compound, space group, method, remark, result, measured
SnHgCu2TeSe3, "Cm, monoclinic", DFT-HSE06, -, calculated min. direct gap 0.28 eV; calculated band gap including spin-orbit coupling 0.18 eV, -
dibismuth trimolybdenum dodecaoxide, "P21/c, monoclinic", DFT-HSE06, -, calculated min. direct gap 3.72 eV; calculated band gap including spin-orbit coupling 3.46 eV, band gap = 2.88 eV
MoMgLa2O6, "P-1, triclinic", r²SCAN+U, -, calculated min. direct gap 1.58 eV, -
BaPb2C2O6F2, "R-3m, rhombohedral", DFT-HSE06, -, calculated min. direct gap 5.45 eV, -
NaSbTe2, "R-3m, rhombohedral", DFT-HSE06, -, calculated min. direct gap 1.45 eV; calculated band gap including spin-orbit coupling 0.97 eV, "NaSbTe2 (alloy, Fm-3m): band gap = 0.47 eV"
SnPO4F, "Pnma, orthorhombic", DFT-HSE06, -, calculated min. direct gap 4.98 eV; calculated band gap including spin-orbit coupling 4.97 eV, -
CdLi2SiSe4, "I-4, tetragonal", DFT-HSE06, -, calculated min. direct gap 3.57 eV; calculated band gap including spin-orbit coupling 3.43 eV, -
BiAl2P, "I-42d, tetragonal", DFT-HSE06, -, calculated min. direct gap 1.45 eV; calculated band gap including spin-orbit coupling 1.17 eV, -
BeZn2O3, "Imm2, orthorhombic", DFT-HSE06, -, calculated min. direct gap 3.56 eV, -
CdY2S4 thiospinel, -, DFT-r2SCAN, -, calculated min. direct gap 1.57 eV, -
copper cadmium tin sulfide, "Pmn21, orthorhombic", DFT-HSE06, -, calculated min. direct gap 1.14 eV, "Cu2CdSnS4 (tetragonal, I-42m): band gap = 1.38 eV"
CdAsP, "I212121, orthorhombic", DFT-HSE06, -, calculated min. direct gap 1.76 eV, -
MgZnTi2O6, R3, DFT-HSE06, -, calculated min. direct gap 5.10 eV; volumetric mass density 4.56 g/cc; E_compound − E_competing phases 17 meV per atom, -
Zn3TeS2, Cc, DFT-HSE06, -, calculated min. direct gap 2.64 eV; calculated band gap including spin-orbit coupling 2.53 eV, -
Aurivillius-phase strontium bismuth tantalate, "Cmc21, orthorhombic", DFT-HSE06, -, calculated min. direct gap 3.78 eV; calculated band gap including spin-orbit coupling 3.77 eV, band gap = 3.94 eV (photoconductivity)
SnCa6O8, "Fm-3m, cubic", DFT-HSE06, -, calculated min. direct gap 4.92 eV, -
Cu2AlBS4, I-4, DFT-HSE06, -, calculated min. direct gap 3.00 eV, -
BaHfB2O6, "R-3c, rhombohedral", DFT-HSE06, -, calculated min. direct gap 6.59 eV; calculated band gap including spin-orbit coupling 6.59 eV, -
Mo2PrKO8, "C2/c, monoclinic", DFT-HSE06, 4f levels left out, calculated min. direct gap 4.94 eV; calculated band gap including spin-orbit coupling 4.83 eV, -
BaSb2S4, "P21/c, monoclinic", DFT-HSE06, -, calculated min. direct gap 2.31 eV; calculated band gap including spin-orbit coupling 2.14 eV, -
Mg3CdS4, P-43m, DFT-HSE06, -, calculated min. direct gap 3.79 eV; calculated band gap including spin-orbit coupling 3.76 eV, -
SnGaAgSe4, "I-4, tetragonal", DFT-HSE06, -, calculated min. direct gap 1.83 eV; calculated band gap including spin-orbit coupling 1.71 eV, SnGaAgSe4 (tetragonal): band gap = 1.7 eV
KAg2SbS4, I-42m, DFT-HSE06, -, calculated min. direct gap 2.27 eV; calculated band gap including spin-orbit coupling 1.41 eV, -
Lu2Mo4O15, P21/c, DFT-HSE06, -, calculated min. direct gap 5.01 eV; volumetric mass density 4.88 g/cc; E_compound − E_competing phases 21 meV per atom, -